DFT results

Crystal & Symmetry & System & experiment & Method & Remark & Result \\
\hline
Rh3VY2 & R-3m, No. 166 & - & - & PBEsol+DMFT & - & maximum long-time d-shell magnetic moment in the paramagnetic phase 0.401 Bohr magnetons; largest instantaneous d-shell magnetic moment 1.941 Bohr magnetons; quasiparticle mass enhancement 1.254 \\
Ru2TiSi & Fm-3m, No. 225 & (110) surface, 18.9 Å film & - & LDA & doubtful: it includes the strain energy of another functional's geometry & surface energy γ 2.9 J/m^2 \\
Sn3S4Se2 & - & neutral selenium vacancy (VSe) in a sheet, 27-atom cell & - & LDA & - & conduction band minimum below the vacuum level 5.3 eV \\
Ga2AgRh2 & P4/mbm, No. 127 & (100) surface, 14.2 Å film & - & optPBE-vdW & - & near-Fermi-level density of states (DOS, window half-width ≈ 0.2 eV) 0.424 states/eV per atom \\
CsKS & P4/nmm & (100) surface, 12.6 Å film & - & LDA & doubtful: it includes the strain energy of another functional's geometry & surface energy γ 0.3 J/m^2 \\
AlGa2ZnBa & I-4m2, No. 119 & neutral barium vacancy (VBa), 25-atom cell & - & r²SCAN & - & avg. 1NN radial relaxation around the defect (+ outward, − inward) -0.040 Å; maximum displacement of a host atom from its unrelaxed position 0.082 Å \\
SnPb2S3 & Immm, No. 71 & (001) surface, 12.4 Å film & - & GGA-PBEsol & - & conduction band minimum below the vacuum level 3.4 eV \\
MnGe & P6/mmm & (10-11) surface, 10.8 Å film & bulk MnGe (P213): band gap = 0 eV (a metal, no gap) & HSE06 & - & calculated E_g 0.0 eV \\
Ga2Ag3Ca & P6/mmm, No. 191 & - & - & r²SCAN & - & near-Fermi-level density of states (DOS, window half-width ≈ 0.4 eV) 0.370 states/eV per atom \\
low-pressure magnesium boron nitride & - & phosphorus substituting for nitrogen (PN) (5-fold site), 1 in 24 & - & r²SCAN & - & energy of substitution 2.5 eV \\
HfSSe & P21/m, No. 11 & 2D form, 2 layers & - & MS2 & - & calculated E_g 0.9 eV \\
MgHg2Se3 & Imm2 & (100) surface, 10.8 Å film & - & HSE06 & - & surface energy γ 0.3 J/m^2 \\
InAlNSb & P3m1 & - & - & r²SCAN & - & near-Fermi-level density of states (DOS, window half-width ≈ 0.2 eV) 0.190 states/eV per atom \\
Ba3Sn2O7 & P2/m & K substituting for Ba (8-fold site), 1 in 6 & - & r²SCAN & - & length of lattice vector a 4.169 Å; b lattice parameter 4.071 Å; unit-cell parameter c 11.08 Å; average nearest-neighbor distance at the 8-coordinate dopant site 2.870 Å; relative variation of the volume per atom -2.338 % \\
Cd3Mg3S5Te & Cm, No. 8 & - & - & GGA-PBEsol & - & calculated widest DOS gap near the Fermi level E_F 1.110 eV; calculated energy of the lowest unoccupied state relative to the highest occupied state 1.110 eV \\
InSbTe3 & Pnma, No. 62 & 2D form, 2 layers & - & r2SCAN+rVV10+SOC & - & calculated minimum direct band gap 0.849 eV \\